DFT results

pentaniobium trisilicide (I4/mcm) (-3.6% biaxial strain in the (110) plane, other dimensions held) was studied in DFT-HSE06, where its average DOS within approximately ±0.4 eV of the Fermi level equals 0.311 states/eV per atom.
Within DFT-PBEsol, Sc3FeSn (Pm-3m) is found to have an atomic volume of 21.2 Å3/atom.
Within DFT (LDA), CaNiSn (P4/nmm) is found to have an atomic volume of 21.0 Å3/atom.
Within DFT-PBEsol, SrScIr2Ga2 (P-3m1) (remark: without LO-TO splitting) is found to have an ω_max(Γ) of 256 1/cm.
Within SevenNet-0 (machine-learned potential), Ti4PbSn (P-6m2) is found to have a frequency of the lowest Γ-point optical mode (negative values denote imaginary frequencies) of 14.99 1/cm.
TaNbV2Se6 (R3) was studied in DFT-HSE06, where its theoretical electronic band gap equals 0.00 eV.
Within SevenNet-l3i5 (machine-learned potential), CoPt3Ni4 (P4/mmm) is found to have a Hill shear modulus of 75.33 GPa, a modulus of elasticity (Hill average) of 202.6 GPa, an elastic tensor component C11 of 352.2 GPa, an elastic tensor component C12 of 146.6 GPa, an elastic tensor component C13 of 191.9 GPa and an elastic tensor component C33 of 227.0 GPa.
CdCrF6 (R-3) was studied in HISS, where its net magnetic moment μ equals 0.25 Bohr magnetons per atom.
Within rev-vdW-DF2, In5Ga3Se7S (P3m1) (+0.8% biaxial strain in the (0001) plane) is found to have an E_strained − E_unstrained of 0.849 meV/atom and a mean biaxial stress (tension positive) of 0.640 GPa.
CaLaPd2As2 (P-3m1) (-1.5% biaxial strain in the (0001) plane) was studied in DFT-PBEsol, where its atomic volume equals 20.9 Å3/atom.
Within DFT-PBEsol, RbSbSeTe (R3m) (remark: doubtful) is found to have a hole eff. mass (directional harmonic avg.) of 0.689 m0.
Within DFT-r2SCAN, Ba2BiTaO6 (R-3) is found to have a theoretical minimum direct band gap of 2.926 eV. Measurements on Ba2BiTaO6 (R-3) find a band gap of 3.2 eV (film, 40 nm, optical absorption).
Within DFT (LDA), Ca2HfZr3Ir4 (C222) (remark: doubtful: it includes the strain energy of another functional's geometry) is found to have a formation energy from the elements of -0.68 eV per atom.
Within SCAN, Mg4RhAu (Cmmm) is found to have a theoretical electronic band gap of 0.00 eV.
Within rev-vdW-DF2, MnS2 (P63mc) (-3.6% biaxial strain in the (0001) plane, other dimensions held) is found to have an average DOS within approximately ±0.2 eV of the Fermi level of 0.553 states/eV per atom, a spin polarisation near the Fermi level of -12.11 %, a maximum spin magnetic moment on a single atom of 2.492 Bohr magnetons, a magneto-crystalline anisotropy energy per atom (positive values indicate an easy axis) of -0.061 meV/atom, a MAE density (easy axis if positive) of -0.608 MJ/m³ and an orbital moment of the most magnetic element of -0.001 Bohr magnetons. When unstrained MnS2 (Pa-3) is measured, the ordered moment is 5 μB (for Mn, 4.2 K).
PbMg7S6Se2 (P3m1) was studied in r²SCAN+rVV10, where its theoretical minimum direct band gap equals 2.098 eV.